DFT results

r2SCAN meta-GGA run on AcHf2NbN4 (R-3m) finished: net magnetic moment = 0.00 μB/atom
r2SCAN+rVV10 run on Ca4BiO6 (R3), (01-12) facet finished: surface energy = 0.78 J/m2
r2SCAN+rVV10 run on 2H-MoTe2 finished: formation energy = -0.29 eV/atom; vs lab value: MoTe2 (P21/m): formation enthalpy -84 kJ/mol (powder, 298.15 K, quoted from O'Hare and Hope)
r2SCAN meta-GGA run on Ba6Sr4V6O25 (P3), (10-11) surface finished: surface energy = 0.66 J/m2